| Compound | Space group | System | Functional | Remark | Result | measured |
|---|---|---|---|---|---|---|
| w-BN | P63mc | - | DFT (PBE) | - | lattice parameter a 2.555 angstrom; lattice parameter c 4.225 angstrom; D_calc 3.452 g/cc; mean nearest-neighbour distance 1.567 angstrom; minimum first-shell distance around N 1.567 angstrom; first-shell N bond distance (max.) 1.583 angstrom | a = 2.55, c = 4.215 Å (wurtzite (B4), X-ray powder diffraction), density 3.48 g/cm³ (wurtzite, 300 K) |
| L10 NiPd | P4/mmm | P4/mmm order with 67% unlike pairs | DFT (PBEsol) | - | lattice parameter a 2.661 angstrom; lattice parameter c 10.67 angstrom; D_calc 10.89 g/cc; mean nearest-neighbour distance 2.589 angstrom | - |
| Ag9InAuBi | P3m1 | - | AM05 | - | mean atomic volume 18 Å³ per atom | - |
| BeZn3Te4 | P3m1 | shear strain of +5.4% between the [1-100] and [0001] directions | r2SCAN meta-GGA | - | lowest ω_opt(Γ) (< 0 if imaginary) 36.12 cm-1 | - |
| LiVF3 | R-3 | (0001)-plane biaxial strain: +1% | DFT (PBEsol) | doubtful | m_e* 4.68 m_e | - |
| PbSn3O4 | - | free-standing 2D crystal, uniaxial strain ε_xx = -1.2%, x ∥ shortest lattice vector | DFT (PBEsol) | doubtful | CBM depth below vacuum 2.1 eV | - |
| ZnIn2SnO6 | R-3 | - | DFT (PBE) | - | D_calc 6.541 g/cc; mean nearest-neighbour distance 2.114 angstrom; lattice parameter a 5.503 angstrom; lattice parameter c 14.80 angstrom; average of the 6 shortest interatomic distances from the Sn site 2.106 angstrom | - |
| Mg2TiB6 | C2/m | - | MACE-MPA-0 (machine-learned potential) | without LO-TO splitting | top zone-centre optical mode 758 cm-1 | - |
| Sn4SSeTe2 | P2/m | (001)-plane biaxial strain: +3% | r2SCAN meta-GGA | - | mean atomic volume 30 Å³ per atom | - |
| 3C-SiC | F-43m | - | DFT (PBEsol) | - | calculated band gap 1.2 eV | band gap 2.3 eV (β (cubic, 3C)) |
| K2Li8TaNbO10 | P1 | - | DFT-LDA | doubtful | m_e* 5.32 m_e | - |
| HfZr5N6 | P-6m2 | ε_biax = +2% in the (10-10) plane, all other strains zero | r2SCAN meta-GGA | - | electronic DOS in a window of about ±0.4 eV centered on the Fermi energy 0.282 states/eV per atom; total energy per atom referenced to zero strain 18.12 meV/atom; ⟨σ_∥⟩ (tension positive) 11.84 GPa | - |
| HfZrGe2O8 | P2 | - | r2SCAN meta-GGA | - | hole eff. mass (directional harmonic avg.) 1.663 m_e | - |
| LiCoF4 | P21/c | - | r2SCAN meta-GGA | not the ground state | largest on-site spin moment 3.054 μ_B | ordered moment 3.62 μB (for Co, at 2 K, by neutron diffraction, on a powder) |
| MoSSe | - | free-standing 2D crystal, -1% in-plane biaxial strain | GFN1-xTB (tight binding) | - | calculated band gap 1.4 eV | - |
| MgSc2V2Cd | Cmmm | (001)-plane biaxial strain: +2.4% | DFT (PBE) | - | total energy per atom referenced to zero strain 4.243 meV/atom; ⟨σ_∥⟩ (tension positive) 1.389 GPa | - |
| rock-salt TiC | Fm-3m | - | AM05 | without LO-TO splitting | top zone-centre optical mode 547 cm-1 | - |
| InGaPSb | P3m1 | +2.4% biaxial strain in the (0001) plane, other dimensions held | MACE-MPA-0+D3(BJ) (machine-learned potential) | without LO-TO splitting | top zone-centre optical mode 313 cm-1 | - |
| WSe2 | - | free-standing 2D crystal, fixed WS2 cell | r2SCAN meta-GGA | - | IP 5.2 eV | - |
| Ge3S2Te | I4/mmm | - | MACE-MPA-0 (machine-learned potential) | - | formation energy -0.1 eV atom⁻¹ | - |
| epsilon-Fe3N | - | - | DFT (PBE) | doubtful | D_calc 7.374 g/cc | density 7.36 g/cm³ |
| WMoO6 | Imma | -0.5% biaxial strain in the (100) plane | PBE0@PBE | - | calculated direct gap E_g,dir 2.396 eV | - |
| CaGa2P2 | P63/mmc | +2.4% biaxial strain in the (0001) plane | revPBE | without LO-TO splitting | top zone-centre optical mode 300 cm-1 | - |
| CdS | P-6m2 | - | r²SCAN+rVV10 | - | mean atomic volume 21 Å³ per atom | CdS (F-43m): volume 24.81 Å³/atom (diffraction) |